First-principles data

At the PET-OMat-S (machine-learned potential) level, Mg2SbPO6 (space group #63) shows a volume of 13 Å³ per atom.

At the r²SCAN level, intermetallic RhPtNiGa (space group #216) (+2.25% (110) biaxial strain) shows a volume of 14 Å³ per atom.

Experimentally, unstrained NbS (P63/mmc) has a volume of 15.42 Å³/atom (diffraction). According to HSE12, NiAs-type niobium(II) sulfide (under uniaxial strain of +1.5% in the [1-100] direction) has a volume of 15 Å³ per atom.

At the HSE level, the yttrium scandium oxide Y3ScO6 (space group #148) (under uniaxial strain of +1.5% in the [0001] direction) shows a volume of 14 Å³ per atom.